Compound & Space group & Case & experiment & Functional & Result \\
\hline
PdAu2Sn4 & P-1, #2 & - & - & GGA-PBEsol & cell length a 4.175 Å; b 6.761 Å; c 6.840 Å; theoretical density 10.26 g/cm³; avg. NN distance rNN 2.717 Å; average distance between Sn and its 5 nearest neighbours 2.793 Å \\
Zr2Ir3In2 & R-3m, #166 & Pt substituting for Ir (11-fold site), doped with 8.33% platinum & - & r²SCAN & cell length a 4.609 Å; c 21.88 Å; average bond length at the dopant site (11 nearest neighbors) 2.916 Å; relative change in volume per atom 0.423 % \\
Fe4Ni5 & - & (100)-oriented film, film thickness ~11 Å, {110}-oriented with respect to the parent cubic axes & - & GGA-PBEsol & cell length a 3.431 Å; b 7.524 Å; avg. NN distance rNN 2.418 Å; geometric thickness (center to center of the outermost atoms) 9.985 Å \\
diarsenic triselenide (As2Se3) & C2/m, #12 & - & a = 13.37, b = 3.73, c = 9.31 Å (powder, diffraction, on the paper's own axes) & r²SCAN+rVV10 & cell length a 13.68 Å; b 3.733 Å; c 9.498 Å \\
SrCu2O2 & I41/amd, #141 & P substituting for O, substituted fraction x = 1/20 & - & HSE & cell length a 5.520 Å; c 9.925 Å; average bond length at the dopant site (2 nearest neighbors) 2.158 Å; relative change in volume per atom 2.162 % \\
BaSrPdGa & R3m, #160 & - & - & r²SCAN & cell length a 4.471 Å; c 25.33 Å; theoretical density 4.557 g/cm³; avg. NN distance rNN 2.959 Å; separation of the closest pair of atoms 2.581 Å \\
Bi2Al4O9 & Pbam, #55 & Ti substituting for Bi, substituted fraction x = 1/4 & - & HSE & cell length a 7.702 Å; b 8.064 Å; c 5.715 Å; average bond length at the dopant site (4 nearest neighbors) 1.972 Å; relative change in volume per atom -0.860 % \\
Cu5Ge & C2/m, #12 & - & - & r²SCAN & cell length a 8.097 Å; b 3.686 Å; c 5.123 Å; theoretical density 8.981 g/cm³; avg. NN distance rNN 2.518 Å; interaxial angle β in the conventional cell 109.3 ° \\
In3Ga4Sb7 & I-4m2 & - & - & r²SCAN & cell length a 4.464 Å; c 44.27 Å \\
HfMnPd6 & P63/mmc & V substituting for Mn, 1 in 4 & - & GGA-PBEsol & cell length a 5.537 Å; c 8.991 Å; average bond length at the dopant site (12 nearest neighbors) 2.743 Å; relative change in volume per atom -0.192 % \\
Al2NP & Pmc21, #26 & - & - & HSE & cell length a 3.468 Å; b 6.037 Å; c 5.614 Å; theoretical density 2.795 g/cm³; avg. NN distance rNN 2.023 Å; separation of the closest pair of atoms 1.907 Å \\
scheelite lanthanum orthoniobate & - & Re substituting for Nb, substituted fraction x = 1/8 & - & r²SCAN & cell length a 5.405 Å; c 11.63 Å; average bond length at the dopant site (4 nearest neighbors) 1.853 Å; relative change in volume per atom -0.012 % \\
ScInGaN3 & P-3m1, #164 & Ti substituting for Sc, substituted fraction x = 1/8 & - & r²SCAN & cell length a 3.162 Å; c 15.34 Å; average bond length at the dopant site (6 nearest neighbors) 2.178 Å; relative change in volume per atom -0.502 % \\
YScAlN3 & P3m1 & Zn substituting for Al (site 1 of 2), 1 in 8 & - & r²SCAN & cell length a 3.201 Å; c 15.54 Å; average bond length at the dopant site (6 nearest neighbors) 2.254 Å; relative change in volume per atom 0.727 % \\
La3IrNi2Sn3 & P31m, #157 & - & - & r²SCAN & cell length a 7.484 Å; c 4.185 Å \\
MgRhPdZn & F-43m, #216 & Cd substituting for Mg, substituted fraction x = 1/8 & - & r²SCAN & cell length a 6.117 Å; average bond length at the dopant site (8 nearest neighbors) 2.683 Å; relative change in volume per atom 0.841 % \\